{"compound": "Ga2AlNP2", "space_group": "I-4m2", "method": "GGA-PBEsol", "remark": "doubtful", "ε_∞ (isotropic average)": 10.08, "orientationally averaged refractive index in the long-wavelength limit": 3.176}
{"compound": "In2Al5As7", "space_group": "I-4m2", "method": "PET-OMat-S+D3(BJ) (machine-learned potential)", "remark": "without LO-TO splitting", "top zone-centre optical mode [cm^-1]": 382}
{"compound": "CdZn3Pb2O8", "space_group": "R-3m", "method": "PET-OMAD-S (machine-learned potential)", "volume per atom [A^3/atom]": 13}
{"compound": "hafnon (HfSiO4)", "system": "P = 15 GPa", "experiment": "HfSiO4 (I41/amd) at ambient pressure: highest zone-centre phonon = 1018 cm⁻¹ (Raman spectroscopy)", "method": "r²SCAN", "remark": "without LO-TO splitting", "top zone-centre optical mode [cm^-1]": 1110}
{"compound": "Ba3In2O6", "space_group": "I4/mmm", "system": "-2% biaxial strain in the (110) plane", "method": "GGA-PBEsol", "strain energy [meV atom⁻¹]": 8.562, "avg. in-plane stress (+ = tension) [GPa]": -4.131}
{"compound": "ZnSnAsSb", "space_group": "R3m", "method": "SevenNet-l3i5 (machine-learned potential)", "remark": "without LO-TO splitting", "top zone-centre optical mode [cm^-1]": 202}
{"compound": "Zr2Ni2Ga", "space_group": "Cmmm", "method": "SevenNet-l3i5 (machine-learned potential)", "volume per atom [A^3/atom]": 16}
{"compound": "CoNi5", "space_group": "P4/mmm", "system": "uniaxial strain ∥ [110]: -0.8%", "method": "GGA-PBEsol", "volume per atom [A^3/atom]": 10}